First-principles data

thallium monofluoride (P4/nmm), at 1.5 GPa by r²SCAN+rVV10 => a-axis lattice constant 3.593 angstrom, lattice constant c 5.989 angstrom, calculated density 9.595 g/cm³, nearest-neighbor distance averaged over all atoms 2.416 angstrom, min. F–1NN distance 2.416 angstrom, first-shell F bond distance (max.) 2.663 angstrom; vs experimental value: TlF (P4/nmm) at ambient pressure: a = 3.783, c = 6.123 Å (diffraction); TlF (Pbcm) at ambient pressure: density 8.23 g/cm³ (277 K)
barium chromium fluoride (BaCrF₆) (R3̄m), +1% biaxial strain in the (0001) plane by DFT-r2SCAN => a-axis lattice constant 7.428 angstrom, lattice constant c 7.069 angstrom, calculated density 4.473 g/cm³, nearest-neighbor distance averaged over all atoms 1.952 angstrom, min. Cr–1NN distance 1.828 angstrom, first-shell Cr bond distance (max.) 1.828 angstrom; vs experimental value: unstrained BaCrF6 (R-3m): a = 7.328, c = 7.137 Å
lanthanum iron germanide (LaFeGe₃) (I4mm), -2.25% biaxial strain in the (001) plane by DFT-r2SCAN => a-axis lattice constant 4.242 angstrom, lattice constant c 10.14 angstrom, calculated density 7.513 g/cm³, nearest-neighbor distance averaged over all atoms 2.445 angstrom, min. La–1NN distance 3.056 angstrom, first-shell La bond distance (max.) 3.438 angstrom; vs experimental value: unstrained LaFeGe3 (I4mm): a = 4.368 Å (single crystal, 300 K, single-crystal X-ray diffraction)
indium telluride (In₂Te) (R3̄m) by DFT-r2SCAN => a-axis lattice constant 4.319 angstrom, lattice constant c 34.81 angstrom, calculated density 6.329 g/cm³, nearest-neighbor distance averaged over all atoms 3.111 angstrom, min. In–1NN distance 3.076 angstrom, first-shell In bond distance (max.) 3.256 angstrom; vs experimental value: In2Te (phase not stated): density 6.47 g/cm³
SnSi₄C₃Ge₂ (Cm) by DFT-r2SCAN => a-axis lattice constant 11.27 angstrom, unit cell dimension b 3.467 angstrom, lattice constant c 8.665 angstrom, calculated density 4.571 g/cm³, nearest-neighbor distance averaged over all atoms 2.016 angstrom, angle between the a and c axes of the conventional cell 117.8 deg
La-Co-Al compound LaCoAl₅ (P4/mmm), at 1.5 GPa by DFT-r2SCAN => a-axis lattice constant 4.256 angstrom, lattice constant c 7.015 angstrom, calculated density 4.349 g/cm³, nearest-neighbor distance averaged over all atoms 2.632 angstrom, min. Co–1NN distance 2.482 angstrom, first-shell Co bond distance (max.) 2.482 angstrom
AlB2-type yttrium diboride by DFT-PBEsol => a-axis lattice constant 3.271 angstrom, lattice constant c 3.818 angstrom, calculated density 5.187 g/cm³, nearest-neighbor distance averaged over all atoms 2.154 angstrom; vs experimental value: a = 3.298 Å (AlB2 type), density 5.07 g/cm³ (AlB2 type, X-ray density)
delta-TaNO by DFT-r2SCAN => a-axis lattice constant 3.907 angstrom, lattice constant c 10.28 angstrom, calculated density 8.929 g/cm³, nearest-neighbor distance averaged over all atoms 1.950 angstrom, min. N–1NN distance 1.941 angstrom, first-shell N bond distance (max.) 2.052 angstrom
ZrSn₂S₃Se₃ (P3m1), +0.75% uniaxial strain along [11-20] by r²SCAN+D3(BJ) => a-axis lattice constant 3.740 angstrom, lattice constant c 18.14 angstrom, calculated density 4.978 g/cm³, nearest-neighbor distance averaged over all atoms 2.615 angstrom, min. Sn–1NN distance 2.590 angstrom, first-shell Sn bond distance (max.) 2.690 angstrom
Cs2NiF5 (P4/mmm), -3.6% uniaxial strain along [001] by DFT-HSE06 => a-axis lattice constant 6.531 angstrom, lattice constant c 3.978 angstrom, calculated density 4.106 g/cm³, nearest-neighbor distance averaged over all atoms 2.154 angstrom, min. Cs–1NN distance 3.087 angstrom, first-shell Cs bond distance (max.) 3.265 angstrom
Hf2N2Se (P63/mmc) by DFT-HSE06 => a-axis lattice constant 3.615 angstrom, lattice constant c 13.17 angstrom, calculated density 10.34 g/cm³, nearest-neighbor distance averaged over all atoms 2.282 angstrom, min. N–1NN distance 2.129 angstrom, first-shell N bond distance (max.) 2.160 angstrom
c-trizirconium tetranitride by DFT-r2SCAN => a-axis lattice constant 6.776 angstrom, calculated density 7.038 g/cm³, nearest-neighbor distance averaged over all atoms 2.215 angstrom; vs experimental value: a = 6.74 Å (diffraction), density 7.15 g/cm³ (cubic (c-Zr3N4))